First-principles data

| Formula | Symmetry | Case | measured | Theory | Remark | Result |
|---|---|---|---|---|---|---|
| Mg5HgSTe2Se3 | Cm | - | - | PET-MAD-S 1.6 (machine-learned potential) | - | volume 28.5 Å³/atom |
| HfTiGe2Si2 | F222 | +1.2% biaxial strain in the (001) plane | - | GGA-PBEsol | - | density of states within about 0.2 eV of the Fermi level 0.347 states/eV per atom; energy relative to the unstrained cell 3.744 meV/atom; mean in-plane stress, positive in tension 3.100 GPa |
| Sc3GaAlN5 | I4mm | +1.5% biaxial strain in the (001) plane | - | GGA-PBEsol | doubtful: the gap is so narrow that the bands may be inverted | mean electron effective mass 0.23 m_e |
| TeMoO6 | P4/mmm | - | - | GGA-PBEsol | - | lattice constant a 3.797 Å; lattice constant c 7.587 Å; density 4.852 g/cm³; mean distance to the nearest neighbour 1.891 Å; shortest distance from Mo to its first shell of neighbours 1.879 Å; longest distance from Mo to its first shell of neighbours 1.898 Å |
| MgZnO2 | P3m1 | -2% biaxial strain in the (0001) plane | MgZnO2 (alloy, P63mc): band gap = 4.5 eV (film) | GGA-PBEsol | - | calculated band gap 1.65 eV |
| GeInSbS4 | I-4m2 | - | - | GGA-PBEsol | - | density of states within about 0.2 eV of the Fermi level 0.109 states/eV per atom |
| aluminum arsenate | I-4 | on the lattice of AlPO4 | unstrained AlAsO4 (trigonal, P3121): refractive index = 1.596 (at 589.6 nm) | GGA-PBE | - | lowest optical phonon at the zone centre (negative if imaginary) 146.2 cm⁻¹; mean electronic relative permittivity 2.488; long-wavelength refractive index (mean over directions) 1.577; birefringence (extraordinary less ordinary index) 0.006 |
| SiGe3C4 | P-43m | +1% uniaxial strain along [001] | - | PBE0@PBE | - | calculated smallest direct gap 3.065 eV |
| MgCd3S2Se2 | P3m1 | - | - | r²SCAN | without LO-TO splitting | highest zone-center phonon frequency 354 cm-1 |
| bct tin | I4/mmm | - | volume = 29.51 Å³/atom (diffraction) | PBEsol+SOC | - | volume 26.4 Å³/atom |
| MgCdGe2O6 | R3 | at 6 GPa | - | SevenNet-l3i5 (machine-learned potential) | - | volume 10.5 Å³/atom |
| Zn6SeS2Te3 | P31m | - | - | GGA-PBEsol | - | lowest optical phonon at the zone centre (negative if imaginary) 47.02 cm⁻¹ |
| Ge7C | Pmn2_1 | - | - | PET-OMAD-S (machine-learned potential) | without LO-TO splitting | highest zone-center phonon frequency 545 cm-1 |
| MgCdSe2 | P3m1 | P3m1 order with 12% unlike pairs | - | GGA-PBE | - | calculated band gap 0.96 eV |
| cubic ZrO2 | Fm-3m | - | static permittivity = 27.2 (cubic) | GGA-PBEsol | - | static dielectric constant 40.3 |
| silver telluride | Cmce | - | Ag2Te (P21/c): volume = 22.61 Å³/atom (diffraction) | r²SCAN | - | volume 23.9 Å³/atom |